Simulation summary

Al3AsSb2 in Imm2, +2.4% biaxial strain in the (001) plane; PBE; calculated smallest direct gap: 1.055 eV
ordered In0.75Ga0.25Se0.75S0.25 in P3m1, at a pressure of 2 GPa; r²SCAN+D3(BJ); calculated smallest direct gap: 0.999 eV
MgSn2TeO6 in Fm-3m, on the lattice of MgPb2TeO6; HSEsol; calculated smallest direct gap: 3.199 eV
lithium zinc niobate in P4122, +1% (100) biaxial strain; PBE0@PBE; calculated smallest direct gap: 5.736 eV
AsSbSTe2 in R3m; PBE+D3(BJ); calculated smallest direct gap: 0.322 eV
anatase-type ZrO2 in I41/amd, on the lattice of SnO2; HSE06@PBE; calculated smallest direct gap: 6.044 eV [measured: unstrained ZrO2 (monoclinic, P21/c): smallest direct gap 5.3 eV (electron energy loss spectroscopy)]
ordered SrHf0.5Zr0.5O3 in P4/m; PBEsol; calculated smallest direct gap: 3.632 eV
BaTiO3 in Amm2; HSE06; calculated smallest direct gap: 4.413 eV [measured: BaTiO3 (P4mm): smallest direct gap 3.05 eV (298 K, optical absorption)]
soluble anhydrite (anhydrous calcium sulfate) in P6222; HSE06@PBE; calculated smallest direct gap: 7.698 eV
Ga2AlSbAs2 in P3m1; HSE06; calculated smallest direct gap: 0.505 eV
lead aluminum niobium oxide Pb2AlNbO6 in P4/mmm, +2% (001) biaxial strain; GW (G₀W₀@PBE); calculated smallest direct gap: 2.074 eV
ordered MgS0.25Se0.25Te0.5 in Amm2; PBE0; calculated smallest direct gap: 3.347 eV
HgClI in P-4m2, +3% [100]/[001] shear strain; HSE06@PBE; calculated smallest direct gap: 1.645 eV
anatase (titanium(IV) oxide), -2% uniaxial strain parallel to [001]; GFN1-xTB (tight binding); calculated smallest direct gap: 1.749 eV [measured: unstrained TiO2 (anatase, I41/amd): smallest direct gap 3.5 eV]
Na2FBr in Pmmn, -2.4% (100) biaxial strain; PW91; calculated smallest direct gap: 3.538 eV
tetragonal hafnium dioxide, -2% (001) biaxial strain; TPSS; calculated smallest direct gap: 4.887 eV [measured: unstrained HfO2 (phase not stated): smallest direct gap 5.9 eV]